DFT results

MnTe (#194), +2% biaxial strain in the (0001) plane by AM05 → magnetic moment per atom 0.00 μB/atom
AlB2-type HfB2 (P6/mmm), +0.8% biaxial strain in the (0001) plane by DFT-LDA (remark: without LO-TO splitting) → highest-frequency Γ mode without LO–TO splitting 815 cm-1
LaHg2 (P6/mmm), on the lattice of LaGa2 by GGA-PBEsol → mean NN distance 2.744 angstrom, average distance from the Hg site to its 3 nearest neighbors 2.467 angstrom
Sc2AlN3 (#164), +2.4% uniaxial strain along [0001] by HSE06 hybrid DFT → calculated E_g 1.58 eV
cubic RbCdCl3 by GGA-PBEsol → calculated E_g 1.61 eV
InGaAlP3 (#156), on the lattice of InGaAlAs3 by PBEsol+D3(BJ) → calculated smallest direct gap 0.535 eV
CdI2, 2D sheet, +3% biaxial strain in its plane by DFT-LDA → IP 6.58 eV
Ba2RuVO6 (P4/mmm), +2% uniaxial strain along [110] by GGA-PBE → magnetic moment per atom 0.15 μB/atom
LiO (#131), on the lattice of AgO by DFT-LDA → calculated E_g 0.00 eV [experiment: unstrained LiO (P63/mmc): optical gap 3.0 eV (powder, 295 K, UV/Vis diffuse reflectance)]
Sn4S5Se3 (Cm) by GGA-PBEsol → formation energy -0.39 eV atom⁻¹
Ga3Al3AsP5 (P1) by GGA-PBE → longest P bond length in the first coordination shell 2.403 angstrom
Sn2PI (#26), -2.25% biaxial strain in the (100) plane, other dimensions held by r2SCAN+rVV10 (remark: doubtful: it includes the strain energy of another functional's geometry) → strain energy E_s 3.972 meV per atom
LaNbO4 (#65) by r2SCAN meta-GGA → volume per atom 14.8 A^3/atom [experiment: LaNbO4 (C2/c): volume 13.85 Å³/atom (diffraction)]
WMoSe3Te (#156) by PBE+D3(BJ) → lattice parameter along the a axis 3.331 angstrom, cell parameter along the c axis 13.01 angstrom, density ρ 8.557 g cm⁻³, mean NN distance 2.566 angstrom, minimum first-shell distance around Mo 2.528 angstrom, longest Mo bond length in the first coordination shell 2.703 angstrom
ordered Ga0.125Al0.875 (#123) by WC → calculated E_g 0.00 eV
MgMnSe2 (#164) by GGA-PBE (remark: not the ground state) → density ρ 4.767 g cm⁻³, mean NN distance 2.738 angstrom, lattice parameter along the a axis 3.864 angstrom, cell parameter along the c axis 6.391 angstrom, average distance from the Se site to its 6 nearest neighbors 2.744 angstrom
Ru3Ir (#25) by WC → electronic density of states near the Fermi level (within about 0.2 eV) 0.818 states/eV per atom, average Fermi velocity 5.767 10⁵ m/s
NaCl-type InAs by r2SCAN meta-GGA → electronic density of states near the Fermi level (within about 0.2 eV) 0.531 states/eV per atom, average Fermi velocity 8.074 10⁵ m/s
MnCoSb2As2 (#6), at 4 GPa by r2SCAN meta-GGA → magnetic moment per atom 0.33 μB/atom
Ta2CoCu (#38) by PET-OMat-S (machine-learned potential) (remark: doubtful: it relaxed to a cell whose proportions differ from the given one's by over 8%) → volume per atom 14.7 A^3/atom
BiNbTe5 (Pm) by GGA-PBE → average distance from the Bi site to its 6 nearest neighbors 3.191 angstrom
ordered NiGe0.25Si0.75 (#6), -1.6% biaxial strain in the (001) plane by GGA-PBE → longest Si bond length in the first coordination shell 2.701 angstrom, lattice strain Δd/d_0 of the (001) planes 1.725 %
K3Mo2O7Cl (#194) by HSE03 → calculated E_g 4.37 eV
ordered Mg0.75Zn0.25O (#65), +2.4% biaxial strain in the (001) plane by r2SCAN meta-GGA → ⟨ε_∞⟩ 3.401
Li3Mg2Bi2 (#12) by PET-MAD-S 1.6 (machine-learned potential) → formation energy -0.15 eV atom⁻¹
sphalerite ZnTe, +1% biaxial strain in the (001) plane by r2SCAN meta-GGA → volume per atom 28.8 A^3/atom [experiment: unstrained ZnTe (F-43m): volume 28.22 Å³/atom (diffraction)]
NbMoCo6 (#187), -1.5% uniaxial strain along [0001] by GGA-PBE → mean transverse normal strain 0.373 %
NaS (Fm-3m) by r2SCAN meta-GGA → electronic density of states near the Fermi level (within about 0.2 eV) 1.795 states/eV per atom, average Fermi velocity 2.104 10⁵ m/s
ScGaAl2N4 (#6) by HSE06 hybrid DFT → calculated E_g 4.35 eV
VTaSe4 (#187), spins alternating (0001) planes by PBE+D3(BJ) → electronic density of states near the Fermi level (within about 0.4 eV) 0.535 states/eV per atom, largest atomic spin magnetic moment 0.948 μ_B, energy relative to the solution obtained from ferromagnetic initial spins 5.30 meV per V atom
B3PAs2 (Imm2), +1.6% biaxial strain in the (100) plane by rev-vdW-DF2 → strain energy E_s 7.416 meV per atom, mean in-plane stress (negative in compression) 5.472 GPa
PdPtTe2 (Pmmm), +3% uniaxial strain along [001], other dimensions held by SCAN → electronic density of states near the Fermi level (within about 0.2 eV) 0.222 states/eV per atom, average Fermi velocity 4.653 10⁵ m/s